vdW-DF-cx predicts that Cu [Fm-3m] has a bulk modulus of 160 GPa. Experiment gives it a bulk modulus of 137 GPa (300 K).
B3LYP gives tetragonal Pb$_{2}$CsBr$_{5}$ a bulk modulus of 9 GPa. Experimentally, it has a bulk modulus of 11.5 GPa (tetragonal layered, high-pressure diffraction).